First-principles data

Mg2Nb2O7 in No. 12 by SevenNet-0 (machine-learned potential) → mean atomic volume 14.1 Å³/atom
Si2CN4 in No. 41, uniaxial strain ∥ [100]: +2.4% by r2SCAN → mean atomic volume 13.4 Å³/atom
YScO4 in Cm by PET-OMAD-S (machine-learned potential) → mean atomic volume 11.5 Å³/atom
Cu2GaAlOSe3 in No. 1 by r2SCANh → mean atomic volume 18.6 Å³/atom
ZnBiI in Cmcm, -0.8% uniaxial strain along [001] by r2SCAN+D3(BJ)-ATM → mean atomic volume 36.0 Å³/atom
MgSc3Pd2 in No. 123 by HSE06 → mean atomic volume 19.6 Å³/atom
Sr2GaNbO6 in I4/m by r2SCAN → mean atomic volume 12.3 Å³/atom
CaPdSiN in No. 129 by r2SCAN → mean atomic volume 15.7 Å³/atom
NbMoN in P4/nmm, -2% biaxial strain in the (001) plane by vdW-DF3-opt2 → mean atomic volume 12.0 Å³/atom
zinc aluminate spinel, under biaxial strain of -1% in the (001) plane by PBEsol → mean atomic volume 9.4 Å³/atom [lab value: unstrained ZnAl2O4 (Fd-3m): volume = 9.44 Å³/atom (diffraction)]
CaZn4O5 in No. 12 by PBEsol → mean atomic volume 10.4 Å³/atom
alpha-AuTi3 in No. 221 by SCAN → mean atomic volume 16.4 Å³/atom [lab value: volume = 17.83 Å³/atom (diffraction)]
BaCuAlSi2 in No. 119 by LDA → mean atomic volume 18.8 Å³/atom
Hf6Nb2CrIn3 in Cmmm by PBEsol → mean atomic volume 19.7 Å³/atom
Ba3Ca4O7 in No. 71 by r2SCAN → mean atomic volume 17.2 Å³/atom
Be3ZnS3Te in No. 160 by PBEsol → mean atomic volume 17.2 Å³/atom
Pb2MgCrO6 in No. 87 by HSE06 → mean atomic volume 11.6 Å³/atom
SrYZn2Ga2 in No. 164 by HSE06 → mean atomic volume 22.8 Å³/atom
Y2SSe2 in No. 71, under biaxial strain of +3% in the (100) plane by r2SCAN → mean atomic volume 29.3 Å³/atom
rhombohedral LaCuO3, uniaxial strain ∥ [11-20]: -1.2% by HSE06 (remark: doubtful: the cells may differ in a second way, such as a distortion that only some of them made, so their differences needn't come from the stated change) → mean atomic volume 11.7 Å³/atom [lab value: unstrained LaCuO3 (R-3c): volume = 11.54 Å³/atom (diffraction)]
WMo3 in C2/m by HSE03 → mean atomic volume 15.5 Å³/atom
Sn6STe5 in No. 164 by r2SCAN+SOC → mean atomic volume 30.9 Å³/atom
hexagonal InFeO3 in No. 194, P = 3 GPa by SevenNet-l3i5 (machine-learned potential) (remark: not the ground state) → mean atomic volume 12.0 Å³/atom [lab value: InFeO3 (P63/mmc) at ambient pressure: volume = 11.67 Å³/atom (296 K, diffraction)]
Y6C2NO3 in No. 12 by r2SCAN → mean atomic volume 14.9 Å³/atom
ScPd2Zn3 in P4mm by HSE06 → mean atomic volume 15.7 Å³/atom
Ba2MgS2Cl2 in No. 139 by PBEsol+D3(BJ) → mean atomic volume 26.1 Å³/atom
LaGaTe2 in No. 26 by PET-OMat-S (machine-learned potential) → mean atomic volume 29.9 Å³/atom
GaAl3BAs5 in No. 160, under biaxial strain of -1.5% in the (0001) plane by PBEsol → mean atomic volume 20.5 Å³/atom
RbK3Zn2As2H2 in Pm, -3.6% uniaxial strain along [001] by LDA → mean atomic volume 23.8 Å³/atom
HfTi3Ga4Sb4 in I4mm by OFR2 → mean atomic volume 19.3 Å³/atom
tetragonal PTO in No. 99 by WC → mean atomic volume 12.4 Å³/atom [lab value: volume = 12.67 Å³/atom (158 K, diffraction)]
CsKAuSb in No. 11, P = 2 GPa by r2SCAN → mean atomic volume 34.6 Å³/atom